DFT results

[AM05] Heusler Co2FeSi: E_form = -0.4 eV atom⁻¹; vs experiment: formation enthalpy -154 kJ/mol, or -0.398 eV/atom (powder, 298 K, high-temperature direct synthesis calorimetry)
[GGA-PBEsol] Ge1 Mo1 Si1 in C2/c: E_form = -0.3 eV atom⁻¹
[r²SCAN] ordered LiTa0.5Nb2.5O8 in P1: E_form = -2.9 eV atom⁻¹
[PET-OMat-S (machine-learned potential)] Al1 Ir2 Zn1 in P4/mmm: E_form = -0.6 eV atom⁻¹
[SevenNet-0 (machine-learned potential)] Ca2 S2 Se2 Sn1 in Pbam: E_form = -1.3 eV atom⁻¹
[HSE] Ga1 In1 S2 Te2 Zn1 in P1: E_form = -0.6 eV atom⁻¹
[PET-OMAD-S (machine-learned potential)] RuCu2Al in Pmmm: E_form = -0.2 eV atom⁻¹
[GGA-PBEsol] ordered Cd0.75Hg0.25Se in R3m: E_form = -0.5 eV atom⁻¹